{"compound": "Pt2Co2Ga3Al3", "space_group": "Pm, No. 6", "method": "r2SCAN meta-GGA", "calculated electronic band gap [eV]": 0.0}
{"compound": "Li2O", "space_group": "Fm-3m", "system": "Pb substituting for Li, 1 in 16", "method": "DFT (PBE)", "energy of substitution [eV]": 6.5}
{"compound": "4H-SiC (10-10) surface", "space_group": "P63mc, No. 186", "system": "10.7 Å layer with hydrogen surface passivation", "method": "DFT (PBE)", "slab thickness between the outermost non-H nuclei [Å]": 9.794, "smallest separation between two non-hydrogen atoms [Å]": 1.883}
{"compound": "Mn8Ru4Si3Ge", "space_group": "P-43m, No. 215", "method": "DFT (PBEsol)", "remark": "doubtful", "mean atomic volume [Å³ per atom]": 12}
{"compound": "TiTa2NbAl12", "space_group": "Pmmm", "system": "neutral Nb-on-Al antisite (site 1 of 6), 32-atom cell", "method": "DFT (PBE)", "remark": "doubtful: the average over energy may be far from the value at the Fermi level itself, and can even change the other way", "mean density of states in a window of roughly ±0.4 eV centred on EF [states/eV per atom]": 0.303}
{"compound": "rock-salt CaO", "space_group": "Fm-3m", "system": "(110) surface, 13.7 Å film", "method": "PBE0@PBE", "ionisation energy [eV]": 5.3}
{"compound": "Zr3SnSi4S2O14", "space_group": "Pm, No. 6", "method": "DFT-LDA", "directionally averaged hole effective mass (harmonic mean) [mₑ]": 1.366, "formation energy referenced to the Cm phases of Zr2Si2SO7 and Sn2Si2SO7 [meV per atom]": -13.39}
{"compound": "MgGeO3", "space_group": "C2/m, No. 12", "method": "PBE+D3(BJ)", "calculated widest gap in the density of states around EF [eV]": 2.615, "calculated occupied-unoccupied gap [eV]": 2.615, "experimental value": "MgGeO3 (Pbca): optical gap 5.68 eV (polycrystal, 295 K, diffuse reflectance)"}
{"compound": "Hf2MoWO10", "space_group": "Pm", "method": "r2SCAN meta-GGA", "formation enthalpy [eV per atom]": -2.6}
{"compound": "NiO", "space_group": "Fm-3m", "system": "(001) surface, 4.2 Å film", "method": "RPBE", "remark": "not the ground state", "mean density of states in a window of roughly ±0.2 eV centred on EF [states/eV per atom]": 0.347, "spin polarization near the Fermi level [%]": -18.83, "highest spin magnetic moment among all atomic sites [μ_B]": 1.487}
{"compound": "LaIrP (110) surface", "space_group": "I41md, No. 109", "system": "5.8 Å thick layer", "method": "optB88-vdW", "mean density of states in a window of roughly ±0.2 eV centred on EF [states/eV per atom]": 0.498}
{"compound": "CuZn (10-10) surface", "space_group": "R-3m, No. 166", "system": "6.0 Å thick layer", "method": "DFT (PBEsol)", "remark": "doubtful", "mean density of states in a window of roughly ±0.2 eV centred on EF [states/eV per atom]": 0.348}